When zinc incorporated on the aluminum sublattice in AlGa4As4Sb (R3m) (1 in 4) is calculated with HSE06, the calculated largest eigenvalue gap in the neighborhood of the Fermi level is 0.694 eV and the calculated highest occupied to lowest unoccupied eigenvalue gap is 0.000 eV.

We ran HSE06 on arsenic incorporated on the selenium sublattice (site 2 of 6) in Cd2MgSe3 (Cm) (1 in 12) (remark: doubtful: the run may have ended in a false, metastable or unconverged electronic or spin state) and found that its calculated largest eigenvalue gap in the neighborhood of the Fermi level is 1.468 eV, its total magnetic moment per cell is 0.000 μB and its maximum local spin moment is 0.000 μB.

We ran rVV10 on Ge15SbS2Se12Te2 (Cm) and found that its calculated largest eigenvalue gap in the neighborhood of the Fermi level is 0.540 eV and its calculated highest occupied to lowest unoccupied eigenvalue gap is 0.000 eV.

We ran GW (G₀W₀@PBE) on lead incorporated on the barium sublattice in Sr3BaO4 (Cmmm) (1 in 4) and found that its calculated largest eigenvalue gap in the neighborhood of the Fermi level is 3.732 eV and its calculated highest occupied to lowest unoccupied eigenvalue gap is 3.732 eV.

When arsenic incorporated on the selenium sublattice (site 1 of 4) in Zn4HgSSe4 (R3m) (1 in 12) is calculated with PBEsol, the calculated largest eigenvalue gap in the neighborhood of the Fermi level is 0.321 eV and the calculated highest occupied to lowest unoccupied eigenvalue gap is 0.000 eV.

We ran HSE06 on monoclinic Lu2O3 (C2/m) and found that its calculated largest eigenvalue gap in the neighborhood of the Fermi level is 5.693 eV and its calculated highest occupied to lowest unoccupied eigenvalue gap is 5.693 eV. In the lab, Lu2O3 (cubic, Ia-3) shows a band gap of 5.8 eV.

When kesterite-type ZnCu2GeTe4 is calculated with vdW-DF2, the calculated largest eigenvalue gap in the neighborhood of the Fermi level is 0.417 eV and the calculated highest occupied to lowest unoccupied eigenvalue gap is 0.000 eV.

We ran vdW-DF-cx on niobium incorporated on the zirconium sublattice in ZrSe2Br2 (C2/m) (1 in 10) (remark: doubtful) and found that its calculated largest eigenvalue gap in the neighborhood of the Fermi level is 0.547 eV.

When SrSn2Se3 (C2/m) is calculated with HSE06, the calculated largest eigenvalue gap in the neighborhood of the Fermi level is 0.976 eV and the calculated highest occupied to lowest unoccupied eigenvalue gap is 0.976 eV.

When SnZnO3 (Pnc2) is calculated with r²SCAN, the calculated largest eigenvalue gap in the neighborhood of the Fermi level is 1.565 eV and the calculated highest occupied to lowest unoccupied eigenvalue gap is 1.565 eV. Experiment gives SnZnO3 (phase not stated) a band gap of 3.5 eV (1e+20 carriers per cm³).

When the neutral arsenic vacancy (site 3 of 5) in Al3In3As5Sb (P3m1) (36-atom cell) is calculated with B3LYP, the calculated largest eigenvalue gap in the neighborhood of the Fermi level is 0.232 eV and the calculated highest occupied to lowest unoccupied eigenvalue gap is 0.000 eV.

We ran HSE06 on the neutral oxygen vacancy (site 2 of 2) in VCa5O6 (C2/m) (36-atom cell) (remark: not the ground state) and found that its calculated largest eigenvalue gap in the neighborhood of the Fermi level is 1.673 eV, its calculated highest occupied to lowest unoccupied eigenvalue gap is 1.673 eV, its total magnetic moment per cell is 9 μB and its maximum local spin moment is 2.514 μB.

When selenium incorporated on the tellurium sublattice (site 1 of 5) in Ge8S3Te5 (Pm) (1 in 10) is calculated with HSE06, the calculated largest eigenvalue gap in the neighborhood of the Fermi level is 0.282 eV and the calculated highest occupied to lowest unoccupied eigenvalue gap is 0.282 eV.

When an atomically thin sheet of ScSbSe2Te is calculated with HSE06, the calculated largest eigenvalue gap in the neighborhood of the Fermi level is 1.528 eV and the calculated highest occupied to lowest unoccupied eigenvalue gap is 1.528 eV.

When the neutral selenium vacancy (site 4 of 7) in MoW3SSe7 (Pm) (24-atom cell) is calculated with HSE06, the calculated largest eigenvalue gap in the neighborhood of the Fermi level is 0.731 eV and the calculated highest occupied to lowest unoccupied eigenvalue gap is 0.731 eV.

We ran LDA on Te substituting for Se (4-fold site) in Bi2Se3O10 (C2/c) (1 in 6) and found that its calculated largest eigenvalue gap in the neighborhood of the Fermi level is 2.559 eV and its calculated highest occupied to lowest unoccupied eigenvalue gap is 2.559 eV.

We ran r2SCANh on antimony incorporated on the iridium sublattice in IrZnF6 (R-3) (1 in 4) and found that its calculated largest eigenvalue gap in the neighborhood of the Fermi level is 1.540 eV, its calculated highest occupied to lowest unoccupied eigenvalue gap is 0.196 eV, its total magnetic moment per cell is 2 μB and its maximum local spin moment is 0.512 μB.

When the neutral oxygen vacancy (site 2 of 3) in Ti3GeO8 (Cmmm) (24-atom cell) is calculated with HSE06, the calculated largest eigenvalue gap in the neighborhood of the Fermi level is 3.051 eV and the calculated highest occupied to lowest unoccupied eigenvalue gap is 0.184 eV.

We ran DD-r2SCANH on Zn7MgS7Se (P3m1) and found that its calculated largest eigenvalue gap in the neighborhood of the Fermi level is 3.434 eV and its calculated highest occupied to lowest unoccupied eigenvalue gap is 3.434 eV.

We ran LDA on neutral interstitial hydrogen in AlB6N7 (C2) (56-atom cell) and found that its calculated largest eigenvalue gap in the neighborhood of the Fermi level is 2.934 eV and its calculated highest occupied to lowest unoccupied eigenvalue gap is 0.231 eV.

When nitrogen incorporated on the sulfur sublattice (site 7 of 7) in Zn6MgS7 (R3m) (1 in 21) is calculated with r²SCAN (remark: doubtful: the moment doesn't fit the electron count, so bands are partly filled on this k-mesh), the calculated largest eigenvalue gap in the neighborhood of the Fermi level is 2.737 eV and the calculated highest occupied to lowest unoccupied eigenvalue gap is 0.000 eV.

We ran MGGAC on Br substituting for Se in Pb5S4Se (I4/m) (1 in 4) and found that its calculated largest eigenvalue gap in the neighborhood of the Fermi level is 0.772 eV and its calculated highest occupied to lowest unoccupied eigenvalue gap is 0.000 eV.

We ran DD-RSH-CAM on Ca2MnO3 (P-3m1) and found that its calculated largest eigenvalue gap in the neighborhood of the Fermi level is 5.479 eV, its calculated highest occupied to lowest unoccupied eigenvalue gap is 5.479 eV and its maximum local spin moment is 4.667 μB.

We ran optPBE-vdW on palladium incorporated on the bismuth sublattice (site 2 of 2) in Bi2SrO4 (C2/m) (1 in 8) and found that its calculated largest eigenvalue gap in the neighborhood of the Fermi level is 1.337 eV and its calculated highest occupied to lowest unoccupied eigenvalue gap is 0.154 eV.

When neutral interstitial lithium in Ti2Al2GeO9 (C2/m) (56-atom cell) is calculated with HSE06, the calculated largest eigenvalue gap in the neighborhood of the Fermi level is 2.582 eV, the calculated highest occupied to lowest unoccupied eigenvalue gap is 1.551 eV, the total magnetic moment per cell is 1 μB and the maximum local spin moment is 0.366 μB.

When a neutral potassium-on-silver antisite defect in AgMgKSe2 (Cmme) (30-atom cell) is calculated with N12, the calculated largest eigenvalue gap in the neighborhood of the Fermi level is 1.803 eV and the calculated highest occupied to lowest unoccupied eigenvalue gap is 1.803 eV.

We ran HSE06 on gallium incorporated on the germanium sublattice in wurtzite-stannite HgCu2GeS4 (Pmn21) (1 in 4) (remark: doubtful: the k-mesh, or the interpolation on it, may be too coarse) and found that its calculated largest eigenvalue gap in the neighborhood of the Fermi level is 1.266 eV. In the lab, undoped HgCu2GeS4 (high-temperature orthorhombic, Pmn21) shows a band gap of 1.6 eV.

When Ga2Zn3Se6 (R3) is calculated with WC, the calculated largest eigenvalue gap in the neighborhood of the Fermi level is 1.163 eV and the calculated highest occupied to lowest unoccupied eigenvalue gap is 1.163 eV.

We ran r²SCAN on cadmium incorporated on the gallium sublattice (site 1 of 4) in Ga6P2As3Sb (Pmm2) (1 in 12) and found that its calculated largest eigenvalue gap in the neighborhood of the Fermi level is 0.316 eV and its calculated highest occupied to lowest unoccupied eigenvalue gap is 0.000 eV.

When S substituting for O in K5PtAuO2 (P4/mmm) (25% S) is calculated with HSE06, the calculated largest eigenvalue gap in the neighborhood of the Fermi level is 1.134 eV and the calculated highest occupied to lowest unoccupied eigenvalue gap is 1.020 eV.

We ran r²SCAN on bismuth incorporated on the germanium sublattice in orthorhombic MgGeN2 (1 in 8) and found that its calculated largest eigenvalue gap in the neighborhood of the Fermi level is 1.413 eV and its calculated highest occupied to lowest unoccupied eigenvalue gap is 0.387 eV. Experiment gives MgGeN2 (Pna21) a band gap of 4.28 eV (film, optical transmittance).

When tin incorporated on the arsenic sublattice (site 2 of 2) in Ga7PAs2Sb4 (Imm2) (1 in 4) is calculated with HSE06, the calculated largest eigenvalue gap in the neighborhood of the Fermi level is 0.610 eV and the calculated highest occupied to lowest unoccupied eigenvalue gap is 0.000 eV.